DFT results

We ran DFT (r2SCAN) on TiW2HfO8 (Cmmm, No. 65) (on the lattice of HfZr2TiO8) and found that its mean distance to the nearest neighbour is 2.030 Å and its mean distance from the W site to its 6 nearest neighbours is 2.070 Å.
When MoHf3C4 (Pm-3m, No. 221) is calculated with hybrid DFT (HSE06), the calculated band gap is 0.00 eV.
We ran DFT (r2SCAN) on AuRb5I4 (I4/mmm, No. 139) (+1% biaxial strain in the (001) plane) and found that its lowest optical phonon at the zone centre (negative if imaginary) is 13.78 cm⁻¹, its mean electronic relative permittivity is 2.766, its long-wavelength refractive index (mean over directions) is 1.663 and its birefringence (extraordinary less ordinary index) is -0.002.
We ran hybrid DFT (HSE06) on Sr4AgLi3As4 (I-42m, No. 121) and found that its formation energy is -1.07 eV per atom.
When CaC2N2SeS (P-1, No. 2) is calculated with DFT (r2SCAN) (remark: doubtful: it relaxed to a cell whose proportions differ from the given one's by over 8%), the electron effective mass is 1.43 electron masses.
We ran DFT-PBEsol on MgH4O2Br2 (C2/m, No. 12) (on the lattice of MgH4O2I2) and found that its calculated band gap is 4.02 eV.
When B2 CoAl (Pm-3m) (+4.5% shear strain between [001] and [110]) is calculated with HSEsol, the calculated band gap is 0.00 eV. In experiments on unstrained CoAl (Pm-3m), the band gap is 0 eV (metallic, no gap).
When HgCu2GeS3Se (Cm, No. 8) is calculated with hybrid DFT (HSE06), the calculated band gap is 0.97 eV.
We ran PBEsol+D3(BJ) on Ga2Se3 (I41md, No. 109) (-1.2% biaxial strain in the (001) plane) and found that its volume is 25.6 Å³ per atom. In experiments on unstrained Ga2Se3 (Cc), the volume is 24.56 Å³/atom (diffraction).
We ran r2SCAN+D3(BJ) on GaAgP2Se6 (C2, No. 5) and found that its mean distance from Se to its nearest neighbour is 2.198 Å.
We ran DFT (r2SCAN) on Al3In3NP5 (P3m1, No. 156) (+0.5% uniaxial strain along [1-100]) and found that its volume is 21.4 Å³ per atom.
We ran PET-OMat-S (machine-learned potential) on ZnPd5Ti (P4/mmm, No. 123) and found that its volume is 15.9 Å³ per atom.
When Mo3Zr2N5 (P-6m2, No. 187) is calculated with DFT-PBEsol, the density of states within about 0.2 eV of the Fermi level is 0.415 states/eV per atom, the shear modulus (Hill average) is 165.9 GPa, the Young's modulus (Hill average) is 423.0 GPa, the elastic constant C11 is 548.9 GPa, the elastic constant C12 is 174.8 GPa and the elastic constant C13 is 172.7 GPa.
We ran DFT-PBEsol on Sn2Ge3 (R3m, No. 160) and found that its density of states within about 0.4 eV of the Fermi level is 0.091 states/eV per atom and its highest zone-centre vibration of the computed cell is 255.1 cm⁻¹.
We ran BEEF-vdW on Ca3Zn (P-6m2) (remark: doubtful) and found that its mean Fermi velocity is 2.539 10⁵ m/s.
When Zr2ZnN (R-3m) is calculated with PET-MAD-S 1.6 (machine-learned potential), the shear modulus (Hill average) is 78.39 GPa, the Young's modulus (Hill average) is 190.8 GPa, the elastic constant C11 is 264.9 GPa, the elastic constant C12 is 59.26 GPa, the elastic constant C13 is 71.75 GPa and the elastic constant C33 is 128.9 GPa.
When perovskite VRbF3 is calculated with PBEsol+DMFT, the largest lasting moment of a d shell in the paramagnet is 2.983 μB and the largest instantaneous moment of a d shell is 3.013 μB.
We ran SCAN0 on AlScO3 (P21/m, No. 11) (+3% biaxial strain in the (100) plane) and found that its calculated smallest direct gap is 7.669 eV.
We ran HISS on delafossite GaCuO2 (+0.8% uniaxial strain along [0001]) and found that its calculated smallest direct gap is 4.652 eV. Measurements on GaCuO2 (Pna21) find an optical gap of 1.47 eV (at an unstated temperature, by diffuse reflectance, on a powder).
When Pt2GeSi (Pmn21) is calculated with MS0, the volume is 15.3 Å³ per atom.
When HfCdAs2 (R-3m, No. 166) (on the lattice of MgHfAs2) is calculated with DFT (r2SCAN), the density of states within about 0.2 eV of the Fermi level is 0.194 states/eV per atom and the mean Fermi velocity is 5.221 10⁵ m/s.
We ran PET-MAD-S 1.6+D3(BJ) (machine-learned potential) on CdCaSi (F-43m, No. 216) and found that its mean lattice thermal conductivity at 300 K is 3.673 W/(m K) and its mean lattice thermal conductivity at 300 K with a single isotope of each element is 3.741 W/(m K).
We ran Tersoff (force field) on wurtzite GaN (-1.2% uniaxial strain along [1-100]) and found that its energy relative to the unstrained cell is 1.311 meV/atom and its uniaxial stress, positive in tension is -3.081 GPa.
When InPS3 (Immm) is calculated with DFT (r2SCAN), the volume is 24.9 Å³ per atom.